Ca1 Si6 Sr9 (C2/m, No. 12), barium-for-strontium substitution (4-fold site), 1 out of 18
functional: r2SCAN+SOC
density of states within about 0.4 eV of the Fermi level: 0.422 states/eV per atom

pyrite-type lead dioxide (001) surface, film thickness 8.1 Å
functional: GGA-PBEsol
surface energy: 1.04 J/m²

CuAl2-type iron digermanide
functional: SCAN+rVV10
density of states within about 0.4 eV of the Fermi level: 0.397 states/eV per atom
spin polarisation near the Fermi level: -6.82 %
largest spin moment on one atom: 1.660 μB
experimental value: ordered moment 1.2 μB (for Fe)

Bi1 F1 S1 (11-20) surface (P63mc, No. 186), film thickness 4.0 Å
functional: HSE
electron affinity: 2.99 eV

Fe12 Zr1 (Immm, No. 71), neutral iron vacancy (site 3 of 3), supercell of 26 atoms
functional: GGA-PBEsol
remark: doubtful: it relaxed to a cell whose proportions differ from the given one's by over 8%
density of states within about 0.4 eV of the Fermi level: 1.302 states/eV per atom
spin polarisation near the Fermi level: 9.81 %
net spin moment of the cell: 40.21 μB
largest spin moment on one atom: 2.391 μB

BaCa2Br6 (P-31m), (11-20) surface, 14.7 Å film
functional: WC
ionization potential: 6.95 eV

Pt1 Se6 Ti1 V1 (Cm, No. 8)
functional: HSE06+D3(BJ)
remark: doubtful: it includes the strain energy of another functional's geometry
formation energy: -0.78 eV per atom

Ir1 Pt1 (001) surface (I41/amd, No. 141), film thickness 15.5 Å
functional: optPBE-vdW
density of states within about 0.2 eV of the Fermi level: 1.275 states/eV per atom

α-tin (Fd-3m, No. 227), substitutional iron atom, doped with 3.12% iron
functional: PBEsol+DMFT
largest lasting moment of a d shell in the paramagnet: 2.819 μB
largest instantaneous moment of a d shell: 2.941 μB

Al8 Cu1 Pt3 (C2/m, No. 12), gold-for-platinum substitution (site 2 of 2), 1 out of 9
functional: vdW-DF
density of states within about 0.4 eV of the Fermi level: 0.362 states/eV per atom

palladium ditelluride (P-3m1, No. 164), nickel-for-palladium substitution, 1 out of 9
functional: PBEsol+DMFT
largest lasting moment of a d shell in the paramagnet: 0.091 μB
largest instantaneous moment of a d shell: 1.019 μB

O4 Pt1 Sn1 (C2/m, No. 12), freestanding sheet, 3-layer slab
functional: OFR2
remark: doubtful
mean electron effective mass: 0.70 electron masses

Ba2 Mg3 O6 Sr1 (C2, No. 5)
functional: HSE
theoretical band gap: 4.71 eV

Cu1 Y3 Zn2 (101) surface (P4/mmm, No. 123), film thickness 6.6 Å
functional: SG4
work function: 3.55 eV

Ag2 Ni10 Sb3 Zn1 (Pmm2, No. 25), distant pair
functional: BEEF-vdW
remark: doubtful: it includes the strain energy of another functional's geometry
interaction energy of the pair (negative for attraction): -0.584 eV

Al4 W1 (Cm, No. 8), indium-for-tungsten substitution (11-fold site), 1 out of 9
functional: OFR2
density of states within about 0.4 eV of the Fermi level: 0.267 states/eV per atom

BaMg2Au (Cmcm)
functional: r2SCAN+SOC
density of states within about 0.2 eV of the Fermi level: 0.535 states/eV per atom

titanium monosulfide (P63/mmc, No. 194), antimony-for-titanium substitution, 1 out of 18
functional: rMS-RPBEl
remark: doubtful: it includes the strain energy of another functional's geometry
substitution energy: 5.02 eV

WSeTe, sheet
functional: HISS
density of states within about 0.4 eV of the Fermi level: 0.150 states/eV per atom

epsilon-iron monosilicide (001) surface (P213, No. 198), film thickness 6.6 Å
functional: HSE
largest spin moment on one atom: 2.728 μB

Al3 As2 In1 P2 (P-4m2, No. 115), beryllium-for-aluminum substitution (next to 2 As and 2 P), 1 out of 12
functional: optB86b-vdW
remark: doubtful
net spin moment of the cell: 0.278 μB
largest spin moment on one atom: 0.031 μB

Ca2BiI (R-3m)
functional: HSE
theoretical widest gap near the Fermi level: 1.663 eV
theoretical gap between filled and empty levels: 1.663 eV

uranyl fluoride, freestanding sheet
functional: HISS
electron affinity: 4.43 eV

Ag1 Au1 Ba1 Ge2 (100) surface (I-4m2, No. 119), film thickness 4.6 Å
functional: GGA-PBEsol
surface energy: 0.80 J/m²

Mo4 Nb3 Ti1 (Pmmm, No. 47), tantalum-for-niobium substitution (site 1 of 2), 1 out of 12
functional: MS-PBEl
remark: doubtful: it includes the strain energy of another functional's geometry
substitution energy: -0.09 eV

Cd1 S2 Te3 Zn4 (11-20) surface (R3m, No. 160), film thickness 6.2 Å
functional: r²SCAN
theoretical smallest direct gap: 2.192 eV

WMoAl2N4 (P3m1), (11-20) surface, 6.0 Å film
functional: r2SCAN+SOC
ionization potential: 4.11 eV

TaWMo2C4 (P3m1), (11-20) surface, 5.8 Å film
functional: r2SCAN+SOC
density of states within about 0.2 eV of the Fermi level: 0.528 states/eV per atom

O1-NiO2 (P-3m1), Ru substituting for Ni, 1 in 9
functional: rev-vdW-DF2
substitution energy: 0.11 eV

Cl1 In1 S4 Sb2 (P-1, No. 2)
functional: GGA-PBEsol
remark: doubtful
lattice constant b: 6.382 Å
density: 4.960 g/cm³
mean distance to the nearest neighbour: 2.666 Å

WRu2Si (P4/mmm)
functional: r2SCAN+SOC
density of states within about 0.2 eV of the Fermi level: 0.511 states/eV per atom
mean Fermi velocity: 5.633 10⁵ m/s

Cd2 Ge1 Hg2 Se8 Si1 (C2, No. 5)
functional: HSE
mean distance from Ge to its 4 nearest neighbours: 2.373 Å
mean distance from Si to its 4 nearest neighbours: 2.292 Å